DFT results

| Crystal | Space group | System | observed | Functional | Remark | Result |
|---|---|---|---|---|---|---|
| MgRhPdGa | F-43m | - | - | PBEsol | - | density of states N(E) averaged over approximately EF ± 0.2 eV 0.442 states/eV per atom; mean Fermi velocity ⟨vF⟩ 5.119 10⁵ m/s; direction-averaged Drude plasma frequency 5.430 eV; orientation-averaged ρλ product 12.34 10⁻¹⁶ Ω m² |
| Heusler TiCo2Al | Fm-3m | +2.4% biaxial strain in the (001) plane | unstrained TiCo2Al (Fm-3m): ordered moment = 0.35 μB (for Co) | PBEsol | - | density of states N(E) averaged over approximately EF ± 0.2 eV 0.559 states/eV per atom; mean Fermi velocity ⟨vF⟩ 2.630 10⁵ m/s; spin polarization P close to the Fermi level 43.85 %; max. atomic spin moment ms 0.555 μ_B; strain-induced change in total energy 12.92 meV atom⁻¹; average in-plane stress (tensile positive) 6.802 GPa |
| SrCd3O4 | Pm-3m | with the lattice vectors of SrCa3O4 | - | vdW-DF-C09 | - | density of states N(E) averaged over approximately EF ± 0.2 eV 0.192 states/eV per atom |
| MoCu2 | I4/mmm | - | - | LDA | - | density of states N(E) averaged over approximately EF ± 0.2 eV 0.625 states/eV per atom; mean Fermi velocity ⟨vF⟩ 5.347 10⁵ m/s |
| V3Cu5 | Amm2 | - | - | r2SCAN | doubtful | density of states N(E) averaged over approximately EF ± 0.2 eV 0.589 states/eV per atom; spin polarization P close to the Fermi level 2.44 %; max. atomic spin moment ms 2.076 μ_B |
| Ca2PdSn | P4/mmm | - | - | OFR2 | doubtful | density of states N(E) averaged over approximately EF ± 0.2 eV 0.338 states/eV per atom; mean Fermi velocity ⟨vF⟩ 7.738 10⁵ m/s |
| Zr3RhCu2Al3 | P-62m | - | - | HSE12s+SOC | - | density of states N(E) averaged over approximately EF ± 0.2 eV 0.531 states/eV per atom |
| ScNb2Zn6 | P6/mmm | - | - | LDA | - | density of states N(E) averaged over approximately EF ± 0.2 eV 0.672 states/eV per atom |
| NbTi3C2 | Pm | - | - | N12 | - | density of states N(E) averaged over approximately EF ± 0.2 eV 0.691 states/eV per atom |
| CuF | I4/mmm | - | - | rVV10 | - | density of states N(E) averaged over approximately EF ± 0.2 eV 0.599 states/eV per atom; mean Fermi velocity ⟨vF⟩ 1.867 10⁵ m/s; spin polarization P close to the Fermi level -45.12 %; max. atomic spin moment ms 0.089 μ_B |
| Ni5Sn | Cmmm | - | - | HSE06 | - | density of states N(E) averaged over approximately EF ± 0.2 eV 0.709 states/eV per atom |
| Ba5In | P4/mmm | - | - | HSE06 | - | density of states N(E) averaged over approximately EF ± 0.2 eV 1.179 states/eV per atom; G_VRH 7.32 GPa; modulus of elasticity (Hill average) 17.79 GPa; second-order elastic constant C11 25.24 GPa; second-order elastic constant C12 0.96 GPa; second-order elastic constant C13 6.86 GPa |
| TaHf2MoCo2 | Fmm2 | - | - | HSE06 | - | density of states N(E) averaged over approximately EF ± 0.2 eV 0.564 states/eV per atom |
| HfRuIrGa | F-43m | with the lattice vectors of TiRuIrGa | - | r2SCAN | - | density of states N(E) averaged over approximately EF ± 0.2 eV 0.059 states/eV per atom |
| FeNiP | P-62m | strained +5.4% in shear between [11-20] and [0001] | - | PBEsol | - | density of states N(E) averaged over approximately EF ± 0.2 eV 0.628 states/eV per atom; spin polarization P close to the Fermi level -69.66 %; max. atomic spin moment ms 1.302 μ_B; strain-induced change in total energy 12.08 meV atom⁻¹; shear stress σs 6.758 GPa |
| MgNb2Rh3 | P4/mmm | - | - | PBEsol | doubtful: the average over energy may be far from the value at the Fermi level itself, and can even change the other way | density of states N(E) averaged over approximately EF ± 0.2 eV 0.858 states/eV per atom |